First-principles data

crystal; space group; system; functional; remark; theoretical minimum direct energy gap [eV]; lab value
NaLiTaVO6; R3; +2.4% biaxial strain in the (11-20) plane, other dimensions held; LDA; -; 2.145; -
In6P5As; C222; -2.4% biaxial strain in the (001) plane, other dimensions held; r²SCAN; -; 1.093; -
ferroelectric orthorhombic ZrO2; -; -1.5% uniaxial strain along [010]; revTPSS; -; 4.047; unstrained ZrO2 (monoclinic, P21/c): smallest direct gap = 5.3 eV (electron energy loss spectroscopy)
tetragonal WCrO6; P4mm; on the lattice of WMoO6; HSE06; doubtful: the gap is so narrow that the bands may be crossed or inverted; 0.060; -
tetragonal BaSr2PAs; P4mm; -; HSE06; -; 1.938; -
MoS2; -; atomically thin sheet, +2.4% biaxial strain in its plane; HSE06@PBE; -; 1.878; -
tetragonal ordered ZnSe0.5Te0.5; P-4m2; -; PBE; -; 1.009; ZnSe0.5Te0.5 (alloy, F-43m): band gap = 2.3 eV
B3 AlP; -; -; HSE06@PBE; -; 4.146; smallest direct gap = 3.62 eV (experimental value from Madelung's handbook)
tetragonal SnSrHf2O6; P4/mmm; -; HSE06@PBE; -; 3.936; -
K2PtCl6-type Rb2HfCl6; -; on the lattice of Rb2TiCl6; PBE; -; 3.984; -
monoclinic As2Sb2S3Te3; Cm; -; LDA; -; 0.314; -
rhombohedral RbScPBr; R3m; -; PBEsol; -; 2.063; -
trigonal ordered Cd0.75Zn0.25S; P3m1; -2.4% biaxial strain in the (0001) plane; HSE06@PBE; -; 2.262; -
monoclinic SnGeSi2O8; P2/m; +3% uniaxial strain along [010], other dimensions held; PBEsol; -; 1.663; -
monoclinic GeSi2O6; C2; +2% biaxial strain in the (001) plane, other dimensions held; HSE06@PBE; -; 6.605; -
trigonal InAl2BP4; P3m1; -; HSE06@PBE; -; 0.887; -
GaAlAs2; P3m1; -; LAK; -; 1.735; -
monoclinic ordered MoS1.5Se0.5; P21/m; -; HSE06; -; 1.884; -
ordered Ti0.5Zr0.5Se2; -; atomically thin sheet, on the lattice of HfZrSe4; PBEsol; doubtful: the gap is so narrow that the bands may be crossed or inverted; 0.091; -
rhombohedral InGaS3; R3c; +1.5% shear strain between [11-20] and [1-100]; HSE06@PBE; doubtful: the step to a band edge, which was taken from another method's bands, may not hold here; 1.079; unstrained InGaS3 (P61): band gap = 2.73 eV (imaging spectroscopic ellipsometry)
cubic PbCaZrHfO6; F-43m; -; PBEsol; -; 3.148; -
LiAuTa2O6; R3; on the lattice of LiAgTa2O6; PBE; -; 1.823; -
trigonal ordered Sn0.25Si0.75O2; P3; -; PBE0@PBE; -; 6.136; -
cubic SrTiO3; Pm-3m; started as Pm-3m; revPBE; -; 2.338; smallest direct gap = 3.85 eV (spectroscopic ellipsometry at room temperature)
GeSi13; R3m; -; PBE+D2; -; 1.341; -
PtS2; -; atomically thin sheet, on the lattice of PtSe2; HSEsol; -; 2.142; -
monoclinic ScNbP2I2; Pm; -; GW (G₀W₀@PBE); -; 1.415; -
chalcopyrite MgSiN2; -; +1.6% uniaxial strain along [001], other dimensions held; HSE06; -; 4.948; MgSiN2 (Pna21): smallest direct gap = 6.35 eV (film, optical transmittance)
ScGeBi3Te7; P3m1; -; HSE06; -; 1.178; -
GeBiSbTe4; -; sheet, -1% uniaxial strain in its plane, at right angles to a shortest lattice vector; PBE; -; 0.602; -
wurtzite ZnTe; P63mc; -; GW (G₀W₀@PBE); -; 2.301; ZnTe (P63mc): band gap = 2.3 eV (nanostructure, micro-photoluminescence of single nanowires at room temperature)
Zn2SSe; P-4m2; -; HSE06; -; 2.648; -